Computed values

Cs2PbZn2Se4 (C2/m, no. 12); HSE06; calculated E_gap: 2.09 eV
In4GaP2Sb3 (R3m, no. 160); PET-OMat-S (machine-learned potential); C44: 20.09 GPa; ν_VRH: 0.283; theoretical Vickers hardness (Hv, empirical model): 3.321 GPa; speed of sound (longitudinal, polycrystalline): 3.773 km s⁻¹; transverse elastic wave velocity in the polycrystal: 2.075 km s⁻¹; Debye temperature (elastic): 219.0 K
Cs4Au2PSb (Amm2, no. 38); HSE06; calculated lowest direct band-gap energy E_dir: 1.733 eV
wurtzite zinc telluride (P6_3mc, no. 186); LDA; calculated lowest direct band-gap energy E_dir: 1.380 eV [measured: ZnTe (P63mc): band gap = 2.3 eV (nanostructure, micro-photoluminescence of single nanowires at room temperature)]
CuInSSe (I2_12_12_1, no. 24); PBE0; calculated E_gap: 1.60 eV [measured: CuInSSe (I-42d): band gap = 1.25 eV (powder, diffuse reflectance)]
MgLaNi2Sb2 (P-3m1, no. 164); HSE06; bulk modulus B: 93 GPa
chalcopyrite AgInSe2 (I-42d); MS-PBEl; formation energy from the elements: -0.38 eV atom⁻¹ [measured: formation enthalpy = -241.8 kJ/mol]
La2AlTe (P4/mmm, no. 123), in the unit cell of La2GaTe; PBEsol; average DOS within approximately ±0.2 eV of the Fermi level: 0.780 states/eV per atom; Fermi-surface average of vF: 3.141 10⁵ m/s; direction-averaged Drude plasma frequency: 3.202 eV; in-plane Drude plasma frequency: 3.022 eV; bare c-axis plasma frequency ωp,c: 3.535 eV; directionally averaged resistivity–mean free path product: 20.36 10⁻¹⁶ Ω m²
B3 beryllium selenide; PBEsol; bulk modulus B: 80 GPa [measured: bulk modulus = 92 GPa (zincblende)]
Na3MoO3F3 (R3, no. 146), -4.5% biaxial (0001) strain at constant perpendicular cell length; r2SCAN0; calculated E_gap: 6.73 eV
Ga2Al3P3As2 (R3m, no. 160); HSE06; calculated lowest direct band-gap energy E_dir: 2.256 eV
BaZnGa (Imm2, no. 44), in the unit cell of SrZnGa; PBEsol; λ: 1.195; average distance an electron travels between collisions at 300 K: 3.278 nm
LaMn2AlGaSi (P4mm, no. 99); r2SCAN (remark: doubtful: it relaxed to a cell whose proportions differ from the given one's by over 8%); net magnetic moment μ: 0.97 μ_B/atom
W5TiAl2 (P-4m2, no. 115); optB88-vdW; formation energy from the elements: -0.13 eV atom⁻¹
ordered Hf0.5Ti0.5S2 (P-3m1, no. 164); PET-OMAD-S+D3(BJ) (machine-learned potential); cell volume per atom: 18.6 Å³ per atom
ZrSiO4 (I41/amd), +2% biaxial strain in the (110) plane; PET-OMat-S+D3(BJ) (machine-learned potential); E_strained − E_unstrained: 8.189 meV/atom; average of the two in-plane principal stresses (tension taken as positive): 5.863 GPa